Computed values

In the lab, GaSe (P63/mmc) shows a volume of 24.13 Å³/atom (diffraction). According to rev-vdW-DF2, β-GaSe (P6₃/mmc, No. 194) has a volume of 25 Å³/atom. Experiment gives BN (P63/mmc) at ambient pressure a volume of 9.04 Å³/atom (diffraction). At the rev-vdW-DF2 level, h-BN (under 2 GPa) shows a volume of 9 Å³/atom. According to DFT-PBEsol, As₂SiZn (R3m, No. 160) (under 1.5 GPa) has a volume of 21 Å³/atom. In experiments on Ti2Cd (I4/mmm), the volume is 18.36 Å³/atom (diffraction). According to HSEsol, Ti2Cd (C2/m) has a volume of 18 Å³/atom. At the DFT-PBEsol level, Hg₃Te₇Zn₄ (I-4m2, No. 119) shows a volume of 31 Å³/atom. At the DFT-r2SCAN level, Ag₂In (Cmcm, No. 63) shows a volume of 19 Å³/atom. At the SevenNet-l3i5 (machine-learned potential) level, SrNiAuCd (R3m) (+3% biaxial strain in the (11-20) plane) shows a volume of 25 Å³/atom. At the TM level, Ni₂SbSn (P-6m2, No. 187) shows a volume of 17 Å³/atom. According to DFT-PBEsol, Mo₂NbW (P4/mmm, No. 123) has a volume of 16 Å³/atom. At the DFT-r2SCAN level, CdZnGe2P4 (I-4) shows a volume of 21 Å³/atom. At the rev-vdW-DF2 level, GeY₂ (R-3m, No. 166) shows a volume of 30 Å³/atom. At the r2SCAN+rVV10 level, Sc₂SnTe₄ (R-3m, No. 166) shows a volume of 31 Å³/atom. When unstrained HgSe (F-43m) is measured, the volume is 28.15 Å³/atom (diffraction). At the PET-OMat-S (machine-learned potential) level, tiemannite (HgSe) (ε_biax = -2% in the (110) plane) shows a volume of 30 Å³/atom. According to DFT-r2SCAN, Mg₅S₂Se₂Te (R3m, No. 160) has a volume of 26 Å³/atom. At the DFT-PBEsol level, CdS₂SeZn₂ (Imm2, No. 44) shows a volume of 22 Å³/atom. At the DFT-PBEsol level, Sn3HfO8 (C2/m) shows a volume of 12 Å³/atom. At the vdW-DF2 level, Au₂Hf₂Pd₃Pt (C222, No. 21) shows a volume of 18 Å³/atom. When unstrained OZr (Fm-3m) is measured, the volume is 12.33 Å³/atom (diffraction). At the DFT-PBEsol level, hexagonal OZr (P-62m, No. 189) (under uniaxial strain of +1.6% in the [1-100] direction) shows a volume of 13 Å³/atom. At the DFT-PBEsol level, stannite CdCu₂S₄Sn (I-42m, No. 121) shows a volume of 21 Å³/atom. In experiments on InSb (F-43m), the volume is 34.12 Å³/atom (diffraction). At the AM05 level, InSb-IV (Cmcm, No. 63) shows a volume of 27 Å³/atom. According to DFT-PBEsol, AlAsInP (Pmm2, No. 25) (ε_biax = +1% in the (001) plane) has a volume of 24 Å³/atom. According to rigid-ion Morse (force field), CaO₂Zn (P4/mmm, No. 123) has a volume of 12 Å³/atom. According to DFT-r2SCAN, Rb2PdAsP (P21/m) (-2.4% biaxial strain in the (001) plane) has a volume of 29 Å³/atom. At the DFT-r2SCAN level, PtW (P4/nmm, No. 129) shows a volume of 16 Å³/atom.